Simulation summary

1. wurtzite AlSb, (0001) in-plane biaxial strain of -0.5%: GGA-PBE lattice parameter a 4.372 Å, c-axis length 7.249 Å, mass density 4.116 g/cc, average distance from each atom to its closest neighbor 2.687 Å, smallest first-neighbour distance of antimony 2.687 Å, maximum first-shell Sb–neighbour separation r_max 2.704 Å; vs measured: unstrained AlSb (cubic, F-43m): density = 4.26 g/cm³ (298 K)
2. CaIn2Si2 in P4mm, (001) in-plane biaxial strain of +2%: r2SCAN meta-GGA lattice parameter a 4.474 Å, c-axis length 7.150 Å, mass density 3.780 g/cc, average distance from each atom to its closest neighbor 2.798 Å, smallest first-neighbour distance of silicon 2.708 Å, maximum first-shell Si–neighbour separation r_max 3.268 Å
3. Al2InN3 in Cmc21, -1.5% biaxial strain in the (001) plane: GGA-PBE lattice parameter a 9.686 Å, b-axis length 5.571 Å, c-axis length 5.295 Å, mass density 4.901 g/cc, average distance from each atom to its closest neighbor 1.933 Å, smallest first-neighbour distance of nitrogen 1.886 Å
4. Rb2Mn8O17 in C2/m: PBE+U lattice parameter a 15.88 Å, b-axis length 3.892 Å, c-axis length 11.67 Å, conventional unit cell angle β 97.50 degrees
5. ordered Ta1.5Nb0.5O5 in Pmm2, (001) in-plane biaxial strain of +1.5%: GGA-PBE lattice parameter a 3.915 Å, b-axis length 7.532 Å, c-axis length 6.181 Å, mass density 7.250 g/cc, average distance from each atom to its closest neighbor 1.954 Å, smallest first-neighbour distance of tantalum 1.942 Å
6. Nb2CN in Pmmm, +2.25% [010] uniaxial strain: GGA-PBE lattice parameter a 3.112 Å, b-axis length 6.453 Å, c-axis length 8.901 Å, mass density 7.871 g/cc, average distance from each atom to its closest neighbor 2.208 Å, smallest first-neighbour distance of carbon 2.185 Å
7. SiC in P63/mmc: PBE+D3(BJ) lattice parameter a 3.086 Å, c-axis length 7.696 Å, mass density 2.098 g/cc, average distance from each atom to its closest neighbor 1.782 Å, shortest Si–X distance (X any atom) 1.782 Å; vs measured: SiC (4H, P63mc): density = 3.21 g/cm³
8. LaCeCu2Sn2 in P-3m1: GGA-PBE lattice parameter a 4.585 Å, c-axis length 8.034 Å, mass density 7.305 g/cc, average distance from each atom to its closest neighbor 2.866 Å, smallest first-neighbour distance of lanthanum 3.376 Å, maximum first-shell La–neighbour separation r_max 3.423 Å
9. Ta2NbN3 in P-6m2, -0.8% [1-100] uniaxial strain: GGA-PBE lattice parameter a 2.939 Å, c-axis length 8.693 Å, mass density 12.62 g/cc, average distance from each atom to its closest neighbor 2.226 Å, smallest first-neighbour distance of nitrogen 2.223 Å, maximum first-shell N–neighbour separation r_max 2.241 Å
10. PtCu in P4/mmm, external pressure of 12 GPa: GGA-PBEsol lattice parameter a 2.699 Å, c-axis length 3.475 Å, mass density 16.96 g/cc, average distance from each atom to its closest neighbor 2.581 Å, smallest first-neighbour distance of platinum 2.581 Å, maximum first-shell Pt–neighbour separation r_max 2.699 Å; vs measured: PtCu (hongshiite, R-3m) at ambient pressure: density = 15.75 g/cm³
11. Li2MnF6 in P42/mnm: GGA-PBEsol lattice parameter a 4.570 Å, c-axis length 8.780 Å, mass density 3.311 g/cc, average distance from each atom to its closest neighbor 1.857 Å, smallest first-neighbour distance of fluorine 1.815 Å, maximum first-shell F–neighbour separation r_max 2.040 Å
12. MnB2 in P6/mmm, external pressure of 5 GPa: GGA-PBEsol lattice parameter a 2.973 Å, c-axis length 2.853 Å, mass density 5.820 g/cc, average distance from each atom to its closest neighbor 1.888 Å, smallest first-neighbour distance of boron 1.717 Å, maximum first-shell B–neighbour separation r_max 1.717 Å; vs measured: MnB2 (P6/mmm) at ambient pressure: a = 3.005, c = 3.038 Å (diffraction); MnB2 (hexagonal, P6/mmm) at ambient pressure: density = 5.3 g/cm³ (298 K)
13. MnFeCo2Ni4 in Pmm2, (010) in-plane biaxial strain of -0.5%: GGA-PBE lattice parameter a 3.535 Å, b-axis length 3.586 Å, c-axis length 7.067 Å, mass density 8.590 g/cc, average distance from each atom to its closest neighbor 2.482 Å, smallest first-neighbour distance of iron 2.471 Å
14. ZrS2 in P-3m1: PBE+D3(BJ) lattice parameter a 3.633 Å, c-axis length 5.717 Å, mass density 3.947 g/cc, average distance from each atom to its closest neighbor 2.557 Å; vs measured: a = 3.661, c = 5.815 Å, density = 3.87 g/cm³ (C6 (CdI2 type), 298 K)
15. Sr3CrFeO6 in R-3c: PBE+U lattice parameter a 9.780 Å, c-axis length 10.91 Å
16. Sr2NbTiO6 in P4/mmm: GGA-PBEsol lattice parameter a 3.963 Å, c-axis length 7.913 Å, mass density 5.506 g/cc, average distance from each atom to its closest neighbor 2.122 Å, smallest first-neighbour distance of strontium 2.713 Å, maximum first-shell Sr–neighbour separation r_max 2.889 Å